Computed values

K2TlVSe4 (I-42m) (at 0.5 GPa) was studied in r2SCAN meta-GGA, where its cell parameter a equals 7.869 angstrom, its c equals 7.718 angstrom, its ρ_calc equals 4.513 g cm⁻³, its mean NN distance equals 2.627 angstrom, its shortest K–neighbor distance in the first coordination shell equals 3.250 angstrom and its distance from potassium to the furthest atom in its first coordination sphere equals 3.250 angstrom.
Within DFT (PBEsol), super-Cmcm InSb (-1.2% uniaxial strain parallel to [001]) is found to have a cell parameter a of 6.019 angstrom, a b-axis length of 6.265 angstrom, a c of 17.07 angstrom, a ρ_calc of 7.322 g cm⁻³, a mean NN distance of 2.993 angstrom and a shortest In–neighbor distance in the first coordination shell of 3.010 angstrom. In experiments on unstrained InSb (cubic, F-43m), the density is 5.78 g/cm³.
Within r2SCAN meta-GGA, PtAl4Si (R-3m) is found to have a cell parameter a of 4.227 angstrom, a c of 20.38 angstrom, a ρ_calc of 5.232 g cm⁻³ and a mean NN distance of 2.517 angstrom.
Within r2SCAN meta-GGA, the Ca-Al compound Ca2Al3 (Immm) is found to have a cell parameter a of 4.382 angstrom, a b-axis length of 5.742 angstrom, a c of 9.740 angstrom, a ρ_calc of 2.183 g cm⁻³ and a mean NN distance of 2.902 angstrom.
Within r2SCAN meta-GGA, Hg2Ge2P3As (C2) is found to have a cell parameter a of 12.42 angstrom, a b-axis length of 5.771 angstrom, a c of 5.802 angstrom, a ρ_calc of 6.420 g cm⁻³, a mean NN distance of 2.405 angstrom and a cell angle beta (conventional cell) of 117.4 degrees.
Within r2SCAN meta-GGA, Al3GaC2O2 (Fmm2) (+0.8% uniaxial strain parallel to [010]) is found to have a cell parameter a of 6.557 angstrom, a b-axis length of 6.680 angstrom, a c of 8.367 angstrom, a ρ_calc of 3.746 g cm⁻³, a mean NN distance of 1.914 angstrom and a shortest Ga–neighbor distance in the first coordination shell of 1.905 angstrom.
Within r2SCAN meta-GGA, L12 TiPd3 is found to have a cell parameter a of 3.893 angstrom, a ρ_calc of 10.33 g cm⁻³, a mean NN distance of 2.753 angstrom and an average distance from Pd to its 12 nearest neighbors of 2.753 angstrom. In experiments on TiPd3 (Pm-3m), a = 3.82 Å (diffraction).
the lithium silver indium sulfide LiAgIn2S4 (I-4) was studied in HSE06 hybrid DFT, where its cell parameter a equals 5.819 angstrom, its c equals 11.26 angstrom, its ρ_calc equals 4.116 g cm⁻³, its mean NN distance equals 2.476 angstrom and its average distance from S to its 4 nearest neighbors equals 2.494 angstrom.
GeSiN2O (Cm) ((001) in-plane biaxial strain of +0.5%) was studied in r2SCAN meta-GGA, where its cell parameter a equals 10.22 angstrom, its b-axis length equals 2.993 angstrom, its c equals 4.765 angstrom, its ρ_calc equals 3.716 g cm⁻³, its mean NN distance equals 1.699 angstrom and its shortest N–neighbor distance in the first coordination shell equals 1.734 angstrom.
Within r2SCAN meta-GGA, Cs3NaMoWO8 (P3m1) ((0001) in-plane biaxial strain of +0.5%) is found to have a cell parameter a of 6.381 angstrom, a c of 8.236 angstrom, a ρ_calc of 4.742 g cm⁻³, a mean NN distance of 2.094 angstrom, a shortest Mo–neighbor distance in the first coordination shell of 1.754 angstrom and a distance from molybdenum to the furthest atom in its first coordination sphere of 1.779 angstrom.
Within r2SCAN meta-GGA, the V-Cr compound V3Cr5 (P4/mmm) is found to have a cell parameter a of 2.872 angstrom, a c of 11.58 angstrom, a ρ_calc of 7.177 g cm⁻³ and a mean NN distance of 2.470 angstrom.
the zinc selenide ZnSe (I4/m) was studied in DFT (PBEsol), where its cell parameter a equals 10.34 angstrom, its c equals 3.987 angstrom, its ρ_calc equals 4.498 g cm⁻³, its mean NN distance equals 2.399 angstrom and its average distance from Se to its 4 nearest neighbors equals 2.455 angstrom. Experiment gives ZnSe (stilleite, cubic, F-43m) a density of 5.263 g/cm³ (298 K, X-ray cell volume).